First-principles data

Task: estimate the r2SCAN+rVV10 result for Al substituting for Ge in Cu2CoGeS4 (space group I-42m) (1 in 4) (remark: not the ground state; doubtful: the moment doesn't fit the electron count, so bands are partly filled on this k-mesh).
Answer: net spin moment of the cell 11.93 μB and largest spin moment on one atom 2.331 μB

Q: What does vdW-DF-cx give for the point defect V(N) (q = 0) (next to 3 Ga and 1 In) in In2Ga3Al2N7 (space group Cm, monoclinic) (42-atom supercell, elemental reference states) (remark: doubtful: it includes the strain energy of another functional's geometry)?
A: The defect formation energy is 3.35 eV.

Task: estimate the DFT-LDA result for In substituting for Sn in SnSb4Se7 (space group P21/m) (1 in 4).
Answer: computed gap between filled and empty levels 0.000 eV

Task: estimate the LDA+U result for CaPb2O5 (space group P-1, triclinic) (remark: doubtful).
Answer: hole mass (harmonic mean over directions) 3.077 m_e

Q: What does r2SCAN+D3(BJ) give for the point defect As(O) in α-Ga2O3 (space group R-3c, rhombohedral) (1-in-24 replacement)?
A: The net spin moment of the cell is 1 μB and the largest spin moment on one atom is 0.316 μB.

Task: estimate the DFT (PBEsol) result for GdNiSb (space group F-43m).
Answer: lattice constant a 6.310 Å
Experimentally, it has a = 6.324 Å (powder).

Task: estimate the DFT (PBEsol) result for PtPd6Ag2 (space group C2/m, monoclinic) (remark: without LO-TO splitting).
Answer: top optical phonon 209 cm-1

Task: estimate the r2SCAN+rVV10 result for the point defect C(N) in ZnHfN2 (space group I-42d, tetragonal) (1-in-16 replacement).
Answer: net spin moment of the cell 1 μB and largest spin moment on one atom 0.464 μB

Task: estimate the r2SCAN meta-GGA result for the point defect Re(Si) in rutile-type SiO2 (1-in-16 replacement).
Answer: net spin moment of the cell 1 μB

Q: What does MACE-MPA-0 (machine-learned potential) give for VGa4 (space group Im-3m, cubic)?
A: The volume is 19.1 Å³/atom.

Q: What does optB88-vdW give for the Pt5In(010) surface (space group Cmmm, orthorhombic) (6.0 Å slab)?
A: The work function is 5.73 eV.

Task: estimate the DFT-LDA result for a (110) slab of WIr (≈8-Å-thick layer, film plane {100} in the underlying cubic frame, outermost Ir exchanged for Ni).
Answer: computed band gap 0.00 eV

Q: What does HSE06 hybrid DFT give for the Ni6SnTe2(100) surface (space group I4mm, tetragonal) (7.5 Å slab)?
A: The density of states within about 0.2 eV of the Fermi level is 0.450 states/eV per atom.

Task: estimate the SG4 result for the Nb6VPd(100) surface (space group I4/mmm, tetragonal) (11.4 Å slab).
Answer: work function 4.30 eV

Task: estimate the DFT (PBEsol) result for the Ti2TaMn3(110) surface (space group P4/mmm, tetragonal) (4.2 Å slab).
Answer: surface energy 2.82 J/m2

Task: estimate the r2SCAN+D3(BJ) result for the point defect Cu(i) (q = 0) in LuF3 (space group Pm-3m, cubic) (calculated in a cell of 32 atoms) (remark: doubtful).
Answer: computed widest gap near the Fermi level 1.992 eV

Q: What does r2SCAN+D4 give for the point defect V(Sr) (q = 0) (site 1 of 2) in ordered Sr2NBr0.5I0.5 (space group R-3m, rhombohedral) (32-atom supercell, elemental reference states) (remark: doubtful: it includes the strain energy of another functional's geometry)?
A: The defect formation energy is 4.49 eV.

Q: What does PET-MAD-S 1.6 (machine-learned potential) give for the LaGaSe2(001) surface (space group Cmcm, orthorhombic) (8.4 Å slab)?
A: The surface energy is 1.05 J/m2.

Q: What does BLYP give for the CsSrBr3(11-20) surface (space group R-3, rhombohedral) (8.1 Å slab)?
A: The computed band gap is 4.56 eV.

Q: What does r2SCAN meta-GGA give for the point defect V(Mo) (q = 0) (next to 5 Se and 1 Te) in a sheet of ZrMo2Se4Te2 (calculated in a cell of 27 atoms) (remark: doubtful)?
A: The work function is 5.03 eV.

Task: estimate the r2SCAN meta-GGA result for the ordered LiTe0.5S1.5(010) surface (space group P21/c, monoclinic) (5.7 Å slab).
Answer: electron affinity 3.60 eV

Q: What does PET-MAD-S 1.6 (machine-learned potential) give for the PdGa3Sn(010) surface (space group P21/m, monoclinic) (3.9 Å slab)?
A: The surface energy is 0.63 J/m2.

Q: What does HSE06 hybrid DFT give for the point defect V(Ba) (q = 0) in Ba3Nb4O12 (space group Im-3m, cubic) (38-atom supercell, elemental reference states) (remark: doubtful: it includes the strain energy of another functional's geometry)?
A: The defect formation energy is 3.78 eV.

Q: What does DFT (PBEsol) give for the (100) surface of Cd5STe4 (space group Imm2) (6.7 Å film)?
A: The electron affinity is 3.82 eV.

Q: What does r2SCAN+rVV10 give for a neutral O vacancy (3-fold site) in MgPd3O6 (space group Cmmm) (40-atom cell, from the pure elements)?
A: The defect formation energy is 2.15 eV.

Q: What does HSE12s give for MoBr4 (space group C2/m, monoclinic)?
A: The largest spin moment on one atom is 1.067 μB.

Q: What does HSE03+SOC give for the (110) surface of TaPt2 (space group I4/mmm) (11.9 Å film)?
A: The density of states within about 0.2 eV of the Fermi level is 0.418 states/eV per atom.

Task: estimate the MS-B86bl result for the point defect V(Se) (q = 0) (site 2 of 8) in TaTi2SnSe8 (space group P3m1, trigonal) (36-atom supercell, elemental reference states) (remark: doubtful: it includes the strain energy of another functional's geometry).
Answer: defect formation energy 0.75 eV

Task: estimate the DFT (PBEsol) result for a neutral H interstitial in Sc6IrO12 (space group R-3) (38-atom cell).
Answer: net spin moment of the cell 5 μB and largest spin moment on one atom 1.116 μB

Task: estimate the r2SCAN meta-GGA result for the (110) surface of NbMo3 (space group Fm-3m) (8.9 Å film).
Answer: surface energy 2.90 J/m2

Q: What does HSE06 hybrid DFT give for the Y6Al2N(111) surface (space group Fm-3m, cubic) (16.4 Å slab) (remark: doubtful: it includes the strain energy of another functional's geometry)?
A: The surface energy is 1.05 J/m2.

Q: What does DFT-LDA give for the Ca2RuZn6(0001) surface (space group P-3m1, trigonal) (5.8 Å slab) (remark: doubtful: it includes the strain energy of another functional's geometry)?
A: The surface energy is 1.30 J/m2.